Calculated properties

SrSnI4 (C2/m) by r2SCAN+rVV10 => calculated monolayer E_g,dir − E_g 0.19 eV, monolayer ionization potential 6.25 eV, vacuum potential step across an isolated monolayer 0.00 eV, calculated E_g(monolayer) − E_g(bulk) 0.31 eV, total magnetic moment per area of an isolated single layer 0 μB per nm²
Hg4SeS3 (Pm), gap: HSE06, wavelength: 589, thickness: 500 by PBE with spin-orbit coupling, by independent particles and with the shift to HSE06's gap, where absorption reaches 1 per μm (remark: by direct transitions alone, 0.63 eV above the indirect gap) => photon energy at which the absorption coefficient reaches 1 μm⁻¹ with spin-orbit coupling 2.76 eV
CoCl2·2H2O (C2/m) by r2SCAN+rVV10 => largest local moment 2.52 Bohr magnetons, saturation magnetic polarisation J_s 0.00 T, energy of the lowest non-ferromagnetic order relative to the ferromagnetic state -2 meV per magnetic atom; vs observed: ordered moment 3.3 μB (for Co), saturation moment per atom 0.3333 μB (in a saturating field, 4 K, magnetization)
TaO(AsO4) (Cmc21) by DFT-r2SCAN => atomic volume 15.6 Å³ per atom
LuNiSi (Pnma) by DFT-r2SCAN => B_0 131 GPa
Re3S2Br5 (P-1), no spin by DFT-PBE => atomic volume 35.6 Å³ per atom
lithium thiophosphate (P-43m) by an optimally tuned hybrid => calculated band gap 5.84 eV
BeBS2 (I-42m) by r2SCAN+rVV10 => total magnetic moment per atom 0.00 μ_B/atom
VBO4 (I-4) by DFT-r2SCAN => formation energy from the elements -2.49 eV/atom
Pd5Sn3 (C2/c) by DFT-PBE => total magnetic moment per atom 0.00 μ_B/atom
TaCoNi2 (Amm2) by DFT-r2SCAN => calculated density 12.49 g/cm^3, energy above the lowest-energy combination of other phases 7 meV atom⁻¹, cohesive energy 5.75 eV/atom, DOS at E_F 0.24 per eV per atom
Nb2Si (I4/mcm) by DFT-r2SCAN => B_0 200 GPa
double perovskite Sr2AlTaO6 (Fm-3m) by DFT-HSE06 => calculated smallest valence-to-conduction band separation at the same k-point 5.23 eV
K3AgO2 (R-3c) by DFT-HSE06 => calculated band gap 3.57 eV
LiRuB (Fddd) by DFT-r2SCAN => total magnetic moment per atom 0.00 μ_B/atom
Na4Mg(SCN)6 (P-31c) by DFT-r2SCAN => total magnetic moment per atom 0.00 μ_B/atom
Fe3VO6 (Ima2) by r2SCAN+U => atomic volume 11.0 Å³ per atom
TlAgSe (Pnma) by optB86b-vdW => total magnetic moment per atom 0.00 μ_B/atom
Ba2ZnP2 (Ibam) by DFT-HSE06 => bandgap calculated with the HSE06 hybrid functional 1.26 eV
antimony sulfide (Cm) by r2SCAN+rVV10 => formation energy from the elements -0.24 eV/atom; vs observed: Sb2S3 (amorphous): formation enthalpy -147 kJ/mol (298 K)
LiAgMnS2 (Fdd2) by BEEF-vdW => atomic volume 19.8 Å³ per atom
TiBO3 (C2/c) by r2SCAN+U+rVV10 (remark: the magnetic order is undecided) => total magnetic moment per atom 0.00 μ_B/atom
Ni3OsO6 (R3) by r2SCAN+U => calculated density 7.59 g/cm^3, energy above the lowest-energy combination of other phases 41 meV atom⁻¹, DOS at E_F 0.24 per eV per atom
BiFeS2Cl (Pnma) by DFT-r2SCAN => calculated density 5.58 g/cm^3, energy above the lowest-energy combination of other phases 38 meV atom⁻¹, cohesive energy 3.48 eV/atom
MnPdAu2 (I4/mmm) by DFT-PBE => formation energy from the elements -0.17 eV/atom
Na9Sm6NbO16 (P2/m) by DFT-HSE06 => atomic volume 14.2 Å³ per atom
GdPt2Pb (P63/mmc) by DFT-r2SCAN => formation energy from the elements -0.82 eV/atom
Ac4NiMn3O12 (R-3) by DFT-HSE06 => calculated band gap 1.44 eV
CdZnS2 (I-42d) by r2SCAN+rVV10 => atomic volume 22.0 Å³ per atom
CsTcO(OH)F2 (P21/m) by DFT-r2SCAN => calculated smallest valence-to-conduction band separation at the same k-point 2.08 eV
NaTi2Cl6 (C2/m) by r2SCAN+U+rVV10 => atomic volume 23.2 Å³ per atom
Sr3Ir4Zn8 (I4/mmm) by DFT-PBE => formation energy from the elements -0.26 eV/atom